Calculated properties

| compound | symmetry | system | theory | remark | result | experiment |
|---|---|---|---|---|---|---|
| Sr3ScFeO6 | R-3c, no. 167 | - | PBE+U | - | V/N 14 Å³/atom | - |
| Hf2VTiN4 | Cmmm | on the lattice of Hf2ZrTiN4 | DFT-LDA | - | total magnetic moment per atom 0.1 μB/atom | - |
| Fe2Co3Ga | P4/mmm, no. 123 | -1.5% biaxial strain in the (100) plane | GGA-PBEsol | doubtful | energy difference ΔE with respect to the unstrained lattice 3.834 meV/atom | - |
| Ga3AlAs4 | P3m1, no. 156 | +0.75% uniaxial strain along [0001] | GGA-PBEsol | - | energy difference ΔE with respect to the unstrained lattice 0.549 meV/atom; stress along the uniaxial loading direction (positive for tension) 1.030 GPa | - |
| CaCu2O2 | I41/amd, no. 141 | +2.25% shear strain between [110] and [001] | PBE+D3 | - | energy difference ΔE with respect to the unstrained lattice 0.631 meV/atom; shear stress component 0.700 GPa | - |
| VFeGe | P-62m, no. 189 | - | PET-OMat-S (machine-learned potential) | - | lowest ω_opt(Γ) (< 0 if imaginary) 100.2 cm-1 | - |
| KSrCO3F | P-6m2, no. 187 | +2% biaxial strain in the (0001) plane, other dimensions held | HSE06@PBE | - | theoretical band gap Eg 5.7 eV | unstrained KSrCO3F (P-6m2): optical gap = 6.36 eV (single crystal, UV transmission cut-off wavelength) |
| RuPdPtNi | Pmmm | - | GGA-PBEsol | - | V/N 13 Å³/atom | - |
| TiO2 (titanium(IV) oxide) | Pnma, no. 62 | -4.5% biaxial strain in the (001) plane, other dimensions held | GGA-PBEsol | - | static dielectric constant 12 | unstrained TiO2 (rutile, P42/mnm): static permittivity = 173 (single crystal, along the principal crystal axis) |
| SiC (carborundum) | Imm2, no. 44 | - | r²SCAN | doubtful: it includes the strain energy of another functional's geometry | enthalpy of formation 0.3 eV per atom | SiC (cubic, beta, F-43m): formation enthalpy = -65.3 kJ/mol (298.15 K) |
| HfSi5N8 | I-4, no. 82 | - | B3LYP | - | theoretical band gap Eg 5.3 eV | - |
| CdS (cadmium monosulfide) | P63mc, no. 186 | - | GGA-PBE | - | a-axis length 4.192 Å; cell parameter along the c axis 34.20 Å; ρ_calc 4.609 g cm⁻³; mean NN distance 2.566 Å; smallest first-neighbour distance of sulfur 2.565 Å; maximum distance from S to its first-shell neighbors 2.567 Å | CdS (hexagonal, P63mc): density = 4.824 g/cm³ (single crystal, 298 K) |